Calculated properties

formula & symmetry & case & method & remark & result & observed \\
\hline
Mg2Hg2SSe3 & R3m & +0.75% uniaxial strain along [1-100] & r²SCAN & - & computed energy band gap 0.41 eV & - \\
manganese(II) telluride & P6$_3$/mmc & - & revTPSS & - & average volume per atom 22.9 Å³/atom & MnTe (Fm-3m): volume = 26.73 Å³/atom (diffraction) \\
V$_7$Fe & I4/mmm & - & MACE-MPA-0 (machine-learned potential) & - & elastic constant C$_{44}$ 55.06 GPa; ν$_{VRH}$ 0.364; longitudinal sound speed in the polycrystalline material 6.802 km/s; aggregate shear-wave velocity V$_S$ 3.144 km/s; θ$_D$^el 449.1 K & - \\
beta-magnesium molybdate & - & - & HSE06 & - & min. Mg–1NN distance 2.030 Å; distance from magnesium to the furthest atom in its first coordination sphere 2.180 Å & - \\
Ti$_5$WCo$_4$ & P4/mmm & - & rSCAN & - & DOS near E$_F$ (about ±0.2 eV) 0.981 states/eV per atom & - \\
pyrite-type lithium superoxide & - & - & PBEsol & - & DOS near E$_F$ (about ±0.4 eV) 1.200 states/eV per atom & - \\
SnGe$_4$Se$_3$Te$_2$ & I4mm & +2% biaxial strain in (110), no Poisson relaxation & PBEsol & doubtful: the gap is so narrow that the bands may be inverted & CBM effective mass 0.14 m₀ & - \\
ordered Mg$_{0.5}$Cd$_{0.5}$S & P3m1 & (10-10) biaxial strain, ε = -1% & PBEsol & - & directionally averaged hole effective mass (harmonic mean) 0.519 m₀; elastic strain energy 1.178 meV per atom; average in-plane normal stress (+ tensile, − compressive) -0.765 GPa & - \\
B1 cadmium(II) telluride & - & uniaxial strain ε = -0.8% along [001] & HSE06 & - & DOS near E$_F$ (about ±0.2 eV) 0.320 states/eV per atom; ⟨v$_F$⟩ 5.204 10⁵ m/s; elastic strain energy 0.520 meV per atom; uniaxial stress (+ tensile, − compressive) -0.630 GPa & - \\
H$_3$S$_2$ & P1 & - & HSE06+D3(BJ) & - & average volume per atom 15.0 Å³/atom & - \\
Sr2WTiO6 & C2/m & -1.6% uniaxial strain along [100] & PBEsol+DMFT & - & highest long-lived on-site d-electron moment in the paramagnetic (PM) phase 0.071 μ_B; maximum equal-time d-shell moment 1.303 μ_B; mass enhancement m*/m 1.059 & - \\
Cs$_2$FeF$_5$ & P4/mmm & - & B1WC & - & net magnetization 0.00 Bohr magnetons per atom & - \\
Cu$_2$AlGaO$_4$ & P-6m2 & - & HSE06 & - & average volume per atom 10.5 Å³/atom & - \\
Cu4Co3IrTe8 & R-3m & - & SevenNet-l3i5 (machine-learned potential) & without LO-TO splitting & highest Γ-point phonon frequency 274 cm⁻¹ & - \\
CdMnSSe & Pmm2 & in the ferromagnetic phase & PBEsol+U+SOC & - & net magnetization 1.25 Bohr magnetons per atom & - \\
Sn$_2$SiGeO$_8$ & Pmma & - & HSE06+BSE & - & n at 589 nm including e–h interaction 1.960 & - \\